First-principles data

formula; symmetry; system; lab value; method; remark; result
ordered Al0.75Ga0.25P; P-43m, cubic; -; -; HSE06@PBE; -; calculated band-gap energy 2.35 eV
titanium tungsten oxide (TiWO5); Amm2, orthorhombic; +1.5% isotropic strain within the (100) plane; -; GGA-PBE; -; "density of states N(E) averaged over approximately E_F ± 0.2 eV 0.071 states/eV per atom; energy relative to the unstrained structure 7.780 meV per atom; mean in-plane stress (negative in compression) 6.425 GPa"
rhombohedral RbGeI3; -; -; -; HSEsol; -; calculated E_g (direct) 0.533 eV
CdAl intermetallic; Pm-3m, cubic; -; -; PET-MAD-S 1.6 (machine-learned potential); -; ΔH_f 0.26 eV per atom
bismuth aluminum oxide (BiAlO3); R3m, rhombohedral; -; -; MACE-MPA-0 (machine-learned potential); -; atomic volume 11.7 A^3/atom
CdCu2GeSe4; I-42m, tetragonal; -; band gap 1.2 eV (α, stannite type); HSE03; -; calculated band-gap energy 0.53 eV
ordered Sn0.25Si0.25Ge0.5; Pm, monoclinic; -; -; GFN1-xTB (tight binding); -; atomic volume 25.4 A^3/atom
beta-Si3N4; P63/m; started as P63; -; SCAN; doubtful: it includes the strain energy of another functional's geometry; ΔE relative to P63/m 0.03 meV per atom
α-AlH3; -; uniaxially strained by +2% along [0001]; -; PET-OMAD-S (machine-learned potential); -; minimum optical phonon frequency ω_min at the Γ point (imaginary modes negative) 264.3 1/cm
4H-SiC; -; -1% isotropic strain within the (10-10) plane; unstrained SiC (R3m): volume 10.35 Å³/atom (diffraction); GGA-PBEsol; -; atomic volume 10.2 A^3/atom
WC-type WN; -; -; -; DFT-LDA; without LO-TO splitting; highest phonon wavenumber at q = 0 (without LO–TO splitting) 505 1/cm
InGaAsBi; Pmm2, orthorhombic; -; -; GGA-PBEsol; -; "volumetric mass density 6.521 g cm⁻³; ⟨d_NN⟩ 2.612 Å; cell parameter a 4.325 Å; b-axis length 4.403 Å; cell parameter along the c axis 6.265 Å; average nearest-neighbor distance at the 4-coordinate Bi site 2.780 Å"
scandium lead bismuth oxide (ScPb2BiO6); Fm-3m, cubic; -; -; r2SCAN+rVV10; -; effective mass of electrons 0.45 mₑ
Si2GeO6; C222; +1% biaxial strain in the (001) plane; -; DFT-LDA; -; effective mass of electrons 0.54 mₑ
Ac2ZnHg; Fm-3m; -; -; r2SCAN meta-GGA; -; ΔH_f -0.40 eV per atom
ordered In0.5Ga0.5P0.5As0.5; R3m, rhombohedral; +0.5% isotropic strain within the (0001) plane; -; HSE06 hybrid DFT; -; calculated E_g (direct) 0.699 eV
C15 Al2Lu; -; -; -; GGA-PBEsol; -; minimum optical phonon frequency ω_min at the Γ point (imaginary modes negative) 128.4 1/cm
In2SeS; -; sheet; -; GGA-PBEsol; -; calculated band-gap energy 1.87 eV
CaMnS3; P63mc; -; -; r2SCAN meta-GGA; doubtful; "density of states N(E) averaged over approximately E_F ± 0.2 eV 0.100 states/eV per atom; electron spin polarization in an energy window around E_F 9.83 %"
Ga2SeS; P-6m2; -; -; r2SCAN+D3(BJ); -; calculated E_g (direct) 1.512 eV
ordered Sc0.25Al0.75N; P-43m, cubic; at 4 GPa; -; GGA-PBEsol; -; atomic volume 11.2 A^3/atom
TiO2-II; Pbcn; -; -; GGA-PBEsol; -; ΔE relative to P21/c -11.12 meV per atom
ordered Ta0.4Nb0.6N; Cm, monoclinic; -1% isotropic strain within the (001) plane; -; GGA-PBE; -; "cell parameter a 12.52 Å; b-axis length 2.928 Å; cell parameter along the c axis 5.915 Å; volumetric mass density 10.94 g cm⁻³; ⟨d_NN⟩ 2.213 Å; minimum first-shell coordination distance d_min of Nb 2.216 Å"
CuAuRe2O8; I-4; -; -; PBEsol+U; -; calculated E_g (direct) 1.103 eV